We ran PET-OMAD-S (machine-learned potential) on NaCl-type scandium monosulfide (at 5 GPa) and found that its mean atomic volume is 16.3 Å³/atom. Experimentally, ScS (Fm-3m) at ambient pressure has a volume of 17.23 Å³/atom (diffraction). When alpha-Ti in P63/mmc is calculated with r2SCAN, the mean atomic volume is 17.3 Å³/atom. Experimentally, it has a volume of 17.66 Å³/atom (diffraction).